First-principles data

Calculations on ilmenite CdTiO3 (R-3) (+1% biaxial strain in the (0001) plane) with HSE06 yield a theoretical smallest direct gap of 4.739 eV. In experiments on CdTiO3 (R-3), the band gap is 4.03 eV (film, 174.85 nm, UV-Vis transmission).